Calculated properties

Formula; Space group; System; Method; Remark; Result; observed
TaSbO5; #107; -; r2SCAN; -; mean electron mass 0.99 m_e; -
Hf2NbN3; #63; -; PET-OMAD-S (machine-learned potential); -; energy relative to the I4/mmm order 7.634 meV/atom; -
In3AsSb2; #44; +1.5% strain along [100], no Poisson relaxation; PBE; -; lowest optical phonon at the zone centre (negative if imaginary) 40.68 cm⁻¹; -
HfNb2TiSi8; #38; -; MACE-MPA-0 (machine-learned potential); -; energy of formation -0.5 eV/atom; -
Si2CO6; #5; under 6 GPa pressure; HSE06@PBE; -; computed band gap 8.8 eV; -
YGa2N3; #15; same cell size and shape as YSc2N3; r2SCAN; -; mean electron mass 0.13 m_e; -
TiSiC2; #186; -; PBEsol; -; mean electron mass 0.65 m_e; -
PtSTe; #8; -; r2SCAN; -; density of states within about 0.2 eV of the Fermi level 0.491 states/eV per atom; -
WMoS2Se2; #187; [1-100] axis strained uniaxially by +1%; PET-OMat-S+D3(BJ) (machine-learned potential); -; "energy relative to the unstrained cell 1.081 meV/atom; uniaxial stress, positive in tension 1.850 GPa"; -
SnZnO2; #99; -; PBE+D3(BJ); doubtful; mean electron mass 0.32 m_e; -
Nb4AsP3; C2; +3% uniaxial strain along [010]; PBEsol; -; "energy relative to the unstrained cell 8.308 meV/atom; uniaxial stress, positive in tension 5.626 GPa"; -
NiAs-type TiS; -; [0001] axis strained uniaxially by +1%; PBE; -; computed band gap 0.0 eV; -
NbMo; #221; -; SevenNet-l3i5 (machine-learned potential); without LO-TO splitting; top optical phonon 170 cm-1; -
cubic perovskite CaSnO3; Pm-3m; -; SevenNet-l3i5 (machine-learned potential); -; volume 13 Å³/atom; volume 10.97 Å³/atom (diffraction)
ordered Hf0.75Zr0.25O2; #111; under biaxial strain of -3.6% in the (001) plane, other dimensions fixed; HSE06@PBE; -; computed smallest direct gap 6.504 eV; -
InAlN2; P3m1; -; PBE0@PBE; -; computed smallest direct gap 2.381 eV; Al0.5In0.5N (alloy, wurtzite, P63mc): optical gap 2.56 eV (film, sputtered on sapphire, degenerate n-type 10^20-10^21 cm-3, Burstein-Moss shifted)
cubic BaZrO3; #221; P = 8 GPa, initial space group P4mm; PBEsol; -; computed smallest direct gap 3.357 eV; BaZrO3 (cubic perovskite, Pm-3m) at ambient pressure: smallest direct gap 4.86 eV (UV-visible transmittance)
AlB3P4; Imm2; -; PBE+D3(BJ); -; volume 17 Å³/atom; -
Ba2InSbSe5; Cmc21; -; LDA; -; longest distance from Ba to its first shell of neighbours 3.562 Å; -
HfZrCl8; P2; +1.5% biaxial strain in the (001) plane; PBE+D3(BJ); doubtful; hole mass (harmonic mean over directions) 2.165 m_e; -
Ti2SiGe; Pmmm; -1.5% biaxial strain in the (001) plane; PBE; -; "lattice constant a 3.606 Å; lattice constant b 3.731 Å; lattice constant c 4.543 Å; density 5.336 g/cm³; mean distance to the nearest neighbour 2.595 Å; shortest distance from Si to its first shell of neighbours 2.595 Å"; -
TaTe2; -; sheet, +1.5% biaxial strain in its plane; PBE; without LO-TO splitting; top optical phonon 195 cm-1; -
anatase TiO2; -; -; GW (G₀W₀@PBE); -; computed smallest direct gap 3.945 eV; smallest direct gap 3.5 eV (anatase)
Pt3PdGe2Si2; #6; under 8 GPa pressure; LDA; -; volume 15 Å³/atom; -